Calculations on ZnTe (zinc telluride) (+0.5% biaxial strain in the (001) plane) with DFT-LDA yield an atomic volume of 27.2 Å³ per atom. When unstrained ZnTe (F-43m) is measured, the volume is 28.08 Å³/atom (diffraction).

Calculations on β-cristobalite silicon dioxide [I$\bar{4}$2d] (+2% uniaxial strain along [001]) with DFT (PBEsol) yield a hole conductivity effective mass (directional harmonic mean) of 3.185 m0, a strain energy E$_{s}$ of 1.501 meV per atom and a uniaxial stress (+ tensile, − compressive) of 1.567 GPa.